Computed values

Calculations on AlLaSi2O7 (No. 5) with MACE-MPA-0+D3(BJ) (machine-learned potential) yield a bulk modulus of 145 GPa.
With MACE-MPA-0+D3(BJ) (machine-learned potential), we obtain for wurtzite cadmium sulphide a bulk modulus of 56 GPa. Measurements on CdS (P63mc) find a bulk modulus of 62 GPa.